When Be(OH)2 in P212121 is calculated with DFT (r2SCAN), the total magnetic moment per atom is 0.0 Bohr magnetons per atom. When calcite-type VBO3 is calculated with hybrid DFT (HSE06), the total magnetic moment per atom is 0.4 Bohr magnetons per atom. In the lab, it shows a net moment of 0.362 μB/atom (from static magnetisation). We ran r2SCAN+U on CaLaNiMoO6 in Pc and found that its total magnetic moment per atom is 0.0 Bohr magnetons per atom. We ran DFT (r2SCAN) on BaSrCa2Si2O8 in P-3 and found that its total magnetic moment per atom is 0.0 Bohr magnetons per atom. When BaCaTe4 in P4/nbm is calculated with DFT (r2SCAN), the total magnetic moment per atom is 0.0 Bohr magnetons per atom. We ran DFT (r2SCAN) on Ruddlesden–Popper Sr3Ti2O7 in I4/mmm and found that its total magnetic moment per atom is 0.0 Bohr magnetons per atom. When RbSbO2 in C2/c is calculated with DFT (r2SCAN), the total magnetic moment per atom is 0.0 Bohr magnetons per atom. We ran r2SCAN+rVV10 on Sc2Te3 in Immm and found that its total magnetic moment per atom is 0.0 Bohr magnetons per atom. When SrCaAl4O8 in P21 is calculated with DFT (r2SCAN), the total magnetic moment per atom is 0.0 Bohr magnetons per atom. When Heusler ScPd2Sn is calculated with DFT (r2SCAN), the total magnetic moment per atom is 0.0 Bohr magnetons per atom. We ran DFT (r2SCAN) on half-Heusler CePtBi and found that its total magnetic moment per atom is 0.0 Bohr magnetons per atom. When Ba4Mg(CN2)4F2 in I-4 is calculated with DFT (r2SCAN), the total magnetic moment per atom is 0.0 Bohr magnetons per atom. We ran r2SCAN+rVV10 on LaCd3As3 in P63/mmc and found that its total magnetic moment per atom is 0.0 Bohr magnetons per atom. When β-KBiS2 is calculated with DFT (r2SCAN), the total magnetic moment per atom is 0.0 Bohr magnetons per atom. When Mg5CdO6 in C2/m is calculated with DFT (r2SCAN), the total magnetic moment per atom is 0.0 Bohr magnetons per atom. When Co3Al3Si4 in Im-3m is calculated with DFT (r2SCAN), the total magnetic moment per atom is 0.0 Bohr magnetons per atom. We ran r2SCAN+rVV10 on BiO2 in C2/c and found that its total magnetic moment per atom is 0.0 Bohr magnetons per atom. When Mg2SnGeN4 in Pmn21 is calculated with DFT (r2SCAN), the total magnetic moment per atom is 0.0 Bohr magnetons per atom. When Ba3S4I2 in C2/c is calculated with r2SCAN+rVV10, the total magnetic moment per atom is 0.0 Bohr magnetons per atom. We ran r2SCAN+rVV10 on BaMg2P2 in P-3m1 and found that its total magnetic moment per atom is 0.0 Bohr magnetons per atom. We ran r2SCAN+rVV10 on Sr2Ca2As2O in I4/mmm and found that its total magnetic moment per atom is 0.0 Bohr magnetons per atom. When Hf5AgSn3 in P63/mcm is calculated with DFT (r2SCAN), the total magnetic moment per atom is 0.0 Bohr magnetons per atom. We ran DFT (r2SCAN) on Ag2MgSiSe3S in Cm and found that its total magnetic moment per atom is 0.0 Bohr magnetons per atom. When Ti2InN in P63/mmc is calculated with DFT (r2SCAN), the total magnetic moment per atom is 0.0 Bohr magnetons per atom.